DFT results

- trigonal gallium aluminum nitride (Ga2AlN3) (P3m1), +2% isotropic strain within the (0001) plane: DFT-PBEsol lattice constant a 3.217 Å, lattice constant c 7.662 Å, density 5.040 g/cm³, mean distance to the nearest neighbour 1.933 Å, shortest distance from N to its first shell of neighbours 1.893 Å, longest distance from N to its first shell of neighbours 1.966 Å
- C40 CrSi2: DFT-PBEsol lattice constant a 4.367 Å, lattice constant c 6.316 Å, density 5.167 g/cm³, mean distance to the nearest neighbour 2.453 Å; vs observed: a = 4.42, c = 6.35 Å (C40), density = 5 g/cm³ (300 K)
- purple gold (AuAl2): DFT-PBEsol lattice constant a 6.003 Å, density 7.704 g/cm³, mean distance to the nearest neighbour 2.599 Å; vs observed: a = 5.988 Å (4.2 K), density = 7.5 g/cm³ (C1)
- CsCl-type IrAl: DFT-PBEsol lattice constant a 2.989 Å, density 13.63 g/cm³, mean distance to the nearest neighbour 2.589 Å, shortest distance from Ir to its first shell of neighbours 2.589 Å, longest distance from Ir to its first shell of neighbours 2.589 Å; vs observed: a = 2.988 Å (B2, Ir-rich, nominal 49 at.% Al, ingot alloy, XRD), density = 13.709 g/cm³ (X-ray)
- AlB2-type TiB2 (P6/mmm), under uniaxial strain of +1.2% in the [1-100] direction: DFT-PBEsol lattice constant a 3.044 Å, lattice constant c 3.177 Å, density 4.555 g/cm³, mean distance to the nearest neighbour 1.952 Å, shortest distance from Ti to its first shell of neighbours 2.360 Å, longest distance from Ti to its first shell of neighbours 2.374 Å; vs observed: unstrained TiB2 (P6/mmm): a = 3.025, c = 3.226 Å (X-ray powder diffraction); unstrained TiB2 (hexagonal, P6/mmm): density = 4.52 g/cm³ (theoretical density)
- cubic TiWMoAl intermetallic (F-43m): DFT-PBEsol lattice constant a 6.253 Å, density 9.634 g/cm³, mean distance to the nearest neighbour 2.708 Å
- cubic Li3Sb: DFT-PBEsol lattice constant a 6.484 Å, density 3.475 g/cm³, mean distance to the nearest neighbour 2.808 Å; vs observed: a = 6.572 Å (β, BiF3 type, low-temperature phase, below 923 K), density = 3.29 g/cm³ (β)
- calcite-type ScBO3 (R-3c): DFT-PBEsol lattice constant a 4.765 Å, lattice constant c 15.22 Å, density 3.455 g/cm³, mean distance to the nearest neighbour 1.531 Å, shortest distance from B to its first shell of neighbours 1.384 Å, longest distance from B to its first shell of neighbours 1.384 Å; vs observed: a = 4.754, c = 15.277 Å (powder, X-ray diffraction at ambient conditions), density = 3.45 g/cm³ (calcite type)
- trigonal AuAg2In intermetallic (P-3m1): DFT-PBEsol lattice constant a 3.010 Å, lattice constant c 9.283 Å, density 12.03 g/cm³, mean distance to the nearest neighbour 2.872 Å
- B2AsSb (R3m), at 8 GPa: DFT-PBEsol lattice constant a 3.475 Å, lattice constant c 17.08 Å, density 6.089 g/cm³, mean distance to the nearest neighbour 2.075 Å, shortest distance from As to its first shell of neighbours 2.016 Å, longest distance from As to its first shell of neighbours 2.104 Å
- ScGaN2 (P3m1), +2% biaxial strain in the (0001) plane: DFT-PBEsol lattice constant a 3.425 Å, lattice constant c 5.076 Å, density 4.593 g/cm³, mean distance to the nearest neighbour 1.993 Å, shortest distance from Ga to its first shell of neighbours 1.948 Å, longest distance from Ga to its first shell of neighbours 2.035 Å
- Ga (Cmce): DFT-PBEsol lattice constant a 4.510 Å, lattice constant b 7.578 Å, lattice constant c 4.467 Å, density 6.067 g/cm³, mean distance to the nearest neighbour 2.482 Å, shortest distance from Ga to its first shell of neighbours 2.482 Å; vs observed: a = 4.511, b = 7.645, c = 4.517 Å (diffraction, on the paper's own axes), density = 5.904 g/cm³ (near STP)
- zinc-blende AlP, P = 2 GPa: DFT-PBEsol lattice constant a 5.428 Å, density 2.408 g/cm³, mean distance to the nearest neighbour 2.350 Å, shortest distance from Al to its first shell of neighbours 2.350 Å, longest distance from Al to its first shell of neighbours 2.350 Å, change in volume -2.176 %; vs observed: AlP (cubic, F-43m) at ambient pressure: a = 5.451 Å, density = 2.4 g/cm³ (300 K)
- cubic Au (Fm-3m), P = 3 GPa: DFT-PBEsol lattice constant a 4.058 Å, density 19.58 g/cm³, mean distance to the nearest neighbour 2.869 Å, shortest distance from Au to its first shell of neighbours 2.869 Å, longest distance from Au to its first shell of neighbours 2.869 Å, change in volume -1.597 %; vs observed: Au (Fm-3m) at ambient pressure: density = 19.32 g/cm³ (cast); Au (face-centered cubic, Fm-3m) at ambient pressure: a = 4.07 Å (293 K, printed as angstrom, possibly old kX scale)
- tetragonal lithium indium oxide (LiInO2) (I41/amd): DFT-PBEsol lattice constant a 4.339 Å, lattice constant c 9.269 Å, density 5.852 g/cm³, mean distance to the nearest neighbour 2.174 Å, shortest distance from In to its first shell of neighbours 2.174 Å, longest distance from In to its first shell of neighbours 2.179 Å; vs observed: a = 4.3, c = 9.32 Å (tetragonal α-LiFeO2 structure)
- iron pyrite (FeS2): DFT-PBEsol lattice constant a 5.328 Å, density 5.268 g/cm³, mean distance to the nearest neighbour 2.191 Å; vs observed: a = 5.405 Å (pyrite), density = 5.01 g/cm³ (pyrite, X-ray density)